* Cd4Zn2Se2Te3S in P1, +1% biaxial strain in the (100) plane: hybrid DFT (HSE06) average volume per atom 29.5 Å3/atom
* AlInSb$_{2}$ in R3m: hybrid DFT (HSE06) average volume per atom 32.1 Å3/atom
* CsRb2KS2 in P-4m2, No. 115: SevenNet-l3i5+D3(BJ) (machine-learned potential) average volume per atom 38.8 Å3/atom
* HfLiSe$_{2}$ in P$\bar{3}$m1: DFT (r2SCAN) average volume per atom 19.8 Å3/atom
* Sc3SnC in Pm-3m: LAK average volume per atom 19.1 Å3/atom
* In$_{5}$Ag in P$\bar{6}$2m: BEEF-vdW average volume per atom 26.9 Å3/atom
* Ir$_{2}$Rh in I4/mmm: DFT (r2SCAN) average volume per atom 14.0 Å3/atom
* ScNbO$_{4}$ (scandium orthoniobate) in C2/m, +2.4% equibiaxial strain in (001): MACE-MPA-0 (machine-learned potential) average volume per atom 14.7 Å3/atom
* At$_{2}$I in C2: rVV10 average volume per atom 45.6 Å3/atom
* BeHg3S4 in P-43m: DFT (r2SCAN) average volume per atom 22.6 Å3/atom
* PbSn$_{3}$S$_{3}$Se in Cm: AM05 average volume per atom 24.9 Å3/atom
* Ga$_{2}$Ni$_{2}$MgLa in P$\bar{3}$m1: r2SCAN+rVV10 average volume per atom 17.8 Å3/atom
* Pb$_{3}$SnCGe$_{3}$ in P3m1: rMS-RPBEl average volume per atom 28.1 Å3/atom
* Co$_{2}$YGe$_{2}$ in I4/mmm, -3% equibiaxial strain in (001): BEEF-vdW average volume per atom 15.4 Å3/atom
* RuZr$_{2}$ in I4/mmm: DFT (r2SCAN) average volume per atom 19.1 Å3/atom
* SnGeSi2O8 in Cmm2: DFT (LDA) average volume per atom 9.1 Å3/atom
* CaCs$_{2}$GeCl$_{6}$ in Fm$\bar{3}$m: vdW-DF3-opt2 average volume per atom 30.1 Å3/atom
* MgCuAs in P6$_{3}$mc: DFT-PBEsol average volume per atom 19.3 Å3/atom [measured: MgCuAs (P4/nmm): volume 16.31 Å³/atom (diffraction)]
* Mg$_{2}$SrH$_{6}$ in P4/mmm, at p = 4 GPa: hybrid DFT (HSE06) average volume per atom 11.7 Å3/atom
* HgCd$_{3}$S$_{2}$Se$_{2}$ in P3m1: PBEsol+D3 average volume per atom 26.0 Å3/atom
* Ni$_{2}$RuIrSi$_{2}$ in P4mm: PET-OMat-S (machine-learned potential) average volume per atom 12.5 Å3/atom
* Sn$_{2}$ZnCuO$_{6}$ in R3: DFT (r2SCAN) average volume per atom 11.3 Å3/atom
* PtTiSi in F$\bar{4}$3m, at p = 2 GPa: PET-OMAD-S (machine-learned potential) average volume per atom 16.4 Å3/atom
* Sr6Ag3AlSn2 in C2: MACE-MPA-0 (machine-learned potential) average volume per atom 33.9 Å3/atom
* AlGa$_{3}$NAs$_{3}$ in Pmm2: DFT (r2SCAN) average volume per atom 19.4 Å3/atom
* AlIn$_{2}$As$_{2}$Sb in I$\bar{4}$m2, at p = 3 GPa: DFT-PBEsol average volume per atom 26.9 Å3/atom
* GaAl$_{3}$C$_{2}$O$_{2}$ in Fmm2, uniaxial strain ∥ [010]: -1.6%: DFT-PBEsol average volume per atom 11.4 Å3/atom
* Ta2CrFe in Fm-3m, +2% biaxial strain in the (001) plane: DFT-PBEsol average volume per atom 14.4 Å3/atom
* PSe$_{2}$S$_{3}$F in P1: PET-MAD-S 1.6+D3(BJ) (machine-learned potential) average volume per atom 25.0 Å3/atom
* Os$_{2}$LaSi$_{2}$ in I4/mmm: HISS average volume per atom 17.7 Å3/atom
* Cd$_{2}$Au$_{2}$YMg in P$\bar{3}$m1, +1% equibiaxial strain in (0001): DFT (r2SCAN) average volume per atom 21.4 Å3/atom
* Ir$_{8}$MnTi in P4/m: hybrid DFT (HSE06) average volume per atom 14.1 Å3/atom